Simulation summary

rev-vdW-DF2 run on hexagonal ordered W₀.₂₅Mo₀.₇₅Te₂ [P6̄m2], neutral tungsten-on-molybdenum antisite defect (site 1 of 2), 36-site supercell finished: theoretical largest energy gap near the Fermi level = 0.721 eV, theoretical HOMO-LUMO gap = 0.721 eV
DFT-PBE run on kieserite-type MgH₂SeO₅ [C2/c] finished: theoretical largest energy gap near the Fermi level = 3.725 eV, theoretical HOMO-LUMO gap = 3.725 eV
r2SCAN+D3(BJ)-ATM run on monoclinic ordered SnS₁.₂₅Se₀.₅Te₀.₂₅ [Cm], neutral sulfur vacancy (site 3 of 4), 24-site supercell finished: theoretical largest energy gap near the Fermi level = 0.482 eV, theoretical HOMO-LUMO gap = 0.482 eV
DFT-PBE run on orthorhombic ScCuOS [Pmm2], zinc replacing copper, 12.5% Zn doping finished: theoretical largest energy gap near the Fermi level = 0.280 eV, theoretical HOMO-LUMO gap = 0.000 eV
DFT-PBE run on monoclinic In₂AlPAs₂ [Cm], silicon replacing phosphorus, 16.7% Si doping finished: theoretical largest energy gap near the Fermi level = 0.435 eV, theoretical HOMO-LUMO gap = 0.000 eV
optB88-vdW run on monoclinic ordered Sc₀.₂₅Ga₀.₂₅Al₀.₅N [Pm], +3% biaxial epitaxial strain on (010), i.e. {11-20} referred to the hexagonal parent cell finished: theoretical largest energy gap near the Fermi level = 2.883 eV, theoretical HOMO-LUMO gap = 2.883 eV
HSE06@PBE run on W2Mo2S3Se5 [Pm], neutral S vacancy (site 1 of 3), 24-atom cell finished: theoretical largest energy gap near the Fermi level = 1.111 eV, theoretical HOMO-LUMO gap = 1.111 eV
HSE06@PBE run on BiSbTe₃, two-dimensional (2D) nanosheet finished: theoretical largest energy gap near the Fermi level = 1.232 eV, theoretical HOMO-LUMO gap = 1.232 eV
hybrid DFT (HSE06) run on Sn2Si5Ge7 [Imm2] finished: theoretical largest energy gap near the Fermi level = 0.511 eV, theoretical HOMO-LUMO gap = 0.511 eV
PBE0 run on rhombohedral ordered ScIn₀.₅Ga₀.₅O₃ [R3], zinc replacing gallium, 1/4 substitution finished: theoretical largest energy gap near the Fermi level = 4.481 eV, theoretical HOMO-LUMO gap = 0.000 eV, net μ_spin per cell = 1 μ_B, maximum spin magnetic moment on a single atom = 0.130 μ_B
DFT-PBEsol run on rhombohedral ordered Zn₀.₅Cd₀.₅Ge₀.₅Si₀.₅O₃ [R3], gallium replacing cadmium, 1/4 substitution finished: theoretical largest energy gap near the Fermi level = 2.186 eV, theoretical HOMO-LUMO gap = 0.000 eV
HSE06@PBE run on rhombohedral InS [R3m] finished: theoretical largest energy gap near the Fermi level = 1.455 eV, theoretical HOMO-LUMO gap = 1.455 eV; vs experiment: InS (Pnnm): band gap = 1.9 eV (single crystal, 300 K, optical measurements)
r2SCAN+rVV10 run on NaLiAl2O4 [C2/m] finished: theoretical largest energy gap near the Fermi level = 6.481 eV, theoretical HOMO-LUMO gap = 6.481 eV
DFT-PBE run on monoclinic KNbO₃ [Pm], rhenium replacing niobium, +2.25% (001) epitaxial strain, dopant fraction 1/6 finished: theoretical largest energy gap near the Fermi level = 1.302 eV, theoretical HOMO-LUMO gap = 0.000 eV
DFT-PBEsol run on tetragonal ordered Zr₀.₅Ti₀.₅O₂ [I4̄m2], scandium replacing titanium, -1% (001) epitaxial strain, dopant fraction 1/5 finished: theoretical largest energy gap near the Fermi level = 2.679 eV, theoretical HOMO-LUMO gap = 0.039 eV; vs experiment: undoped Zr0.5Ti0.5O2 (alloy, Pbcn): band gap = 3.65 eV (diffuse reflectance at room temperature)
DFT-PBEsol run on B4 ZnO, neutral zinc vacancy, 36-site supercell (remark: doubtful: the moment doesn't fit the electron count, so bands are partly filled on this k-mesh) finished: theoretical largest energy gap near the Fermi level = 0.901 eV, theoretical HOMO-LUMO gap = 0.000 eV; vs experiment: undoped ZnO (wurtzite, P63mc): band gap = 3.2 eV
MS2 run on tetragonal ordered Ge₂.₅Si₀.₅N₄ [I4̄] finished: theoretical largest energy gap near the Fermi level = 2.393 eV, theoretical HOMO-LUMO gap = 2.393 eV
HSE03 run on Ge3N4 [P31c], neutral Ge vacancy (site 2 of 2), 28-atom cell (remark: doubtful: the moment doesn't fit the electron count, so bands are partly filled on this k-mesh) finished: theoretical largest energy gap near the Fermi level = 1.250 eV, theoretical HOMO-LUMO gap = 0.000 eV, net μ_spin per cell = 3 μ_B, maximum spin magnetic moment on a single atom = 0.702 μ_B
DFT (r2SCAN) run on GaAl4AsSb4 [P1], Pb substituting for Al (site 1 of 4), 1 in 12 (remark: doubtful) finished: theoretical largest energy gap near the Fermi level = 0.783 eV
HSE06@PBE run on orthorhombic HInO₂ [Pmn2₁] finished: theoretical largest energy gap near the Fermi level = 3.213 eV, theoretical HOMO-LUMO gap = 3.213 eV; vs experiment: optical gap = 3.7 eV (at an unstated temperature, by diffuse reflectance, on a powder)
DFT-PBEsol run on CdH2O2, F substituting for O in a sheet, 1 in 14 (remark: doubtful: the moment doesn't fit the electron count, so bands are partly filled on this k-mesh) finished: theoretical largest energy gap near the Fermi level = 2.051 eV, theoretical HOMO-LUMO gap = 0.000 eV
optB86b-vdW run on trigonal ordered In₀.₇₅Ga₀.₂₅Se₀.₇₅S₀.₂₅ [P3m1], at a (0001) biaxial strain of -3%, indices referred to the ordered structure's axes finished: theoretical largest energy gap near the Fermi level = 0.904 eV, theoretical HOMO-LUMO gap = 0.904 eV
optB86b-vdW run on MgZnO2 [P4/mmm], La substituting for Mg, 1 in 8 finished: theoretical largest energy gap near the Fermi level = 1.336 eV, theoretical HOMO-LUMO gap = 0.000 eV; vs experiment: MgZnO2 (alloy, P63mc): band gap = 4.5 eV (film)
HSE06@PBE run on trigonal K₃Cl₂Br [P3̄m1], neutral chlorine-on-bromine antisite defect, 36-site supercell finished: theoretical largest energy gap near the Fermi level = 5.677 eV, theoretical HOMO-LUMO gap = 5.677 eV